First-principles data

compound & symmetry & case & method & remark & result & experiment \\
\hline
Tl2N2O3S3 & Pm & - & RPBE & doubtful: it includes the strain energy of another functional's geometry & formation energy from the elements 0.02 eV per atom & - \\
OsSi & P63/mmc & started as wurtzite & PBE & doubtful & DOS near EF (about ±0.2 eV) 0.470 states/eV per atom & - \\
CaSrTi2O6 & P4/mmm & on the lattice of CaSrZr2O6 & PBEsol & - & average nearest-neighbour interatomic distance 2.217 Å; average distance from the Ti site to its 6 nearest neighbors 2.059 Å & - \\
Zn2HgSeTe2 & I-4m2 & - & Stillinger-Weber (force field) & - & C44 27.55 GPa; Poisson's ratio from the Hill-averaged bulk and shear moduli 0.336; polycrystalline longitudinal sound velocity 3.565 km/s; S-wave velocity of the polycrystalline material 1.772 km/s; Debye temperature from elastic constants 194.9 K & - \\
anti-CdI2-type ditantalum carbide & - & biaxially strained by -1.2% in the (0001) plane & PBEsol & without LO-TO splitting & top zone-centre optical mode 683 1/cm & - \\
Si2Sb2O & No. 139 & - & PBE & - & cell volume per atom 27.3 Å³/atom & - \\
rubidium-intercalated graphite (RbC8) & - & uniaxial strain ∥ [010]: -2.25% & r2SCAN & - & longest Rb–neighbour distance in the first coordination sphere 3.192 Å; mean transverse strain ε_trans 0.287 % & - \\
GeBi2SeTe3 & No. 44 & - & PBEsol & - & formation energy from the elements -0.10 eV per atom & - \\
Nb2Ta2TiN5 & No. 12 & biaxially strained by +1% in the (010) plane & PBEsol & - & cell volume per atom 10.5 Å³/atom & - \\
CaZrO3 & P3m1 & +2% biaxial strain in the (0001) plane, other dimensions held & LDA & - & average nearest-neighbour interatomic distance 2.142 Å; shortest center-to-vertex distance in the O coordination polyhedron 1.976 Å; longest O–neighbour distance in the first coordination sphere 2.598 Å & - \\
CuAu-ordered InGaP2 & P-4m2 & - & LDA & - & C33 116.7 GPa; C44 54.11 GPa; Poisson's ratio from the Hill-averaged bulk and shear moduli 0.268; Vickers hardness HV from an empirical formula 6.374 GPa; polycrystalline longitudinal sound velocity 5.405 km/s; S-wave velocity of the polycrystalline material 3.043 km/s & - \\
Heusler Ga2RhLi & - & - & PET-OMAD-S (machine-learned potential) & - & cell volume per atom 13.4 Å³/atom & volume = 13.55 Å³/atom (diffraction) \\
Cd2Zn3Se4Te & Imm2 & -3% biaxial strain in the (001) plane & PBE & doubtful & mh* (harmonic average over directions) 0.536 m0 & - \\
Ni2PtFe & No. 187 & uniaxial strain ∥ [1-100]: +1.2% & AM05 & - & net magnetization 1.06 μB per atom & - \\
Cd2AsBr & No. 160 & - & PBEsol & - & cell volume per atom 30.2 Å³/atom & - \\
Sn4ZnMgO10 & No. 38 & - & rigid-ion Morse (force field) & - & cell volume per atom 12.9 Å³/atom & - \\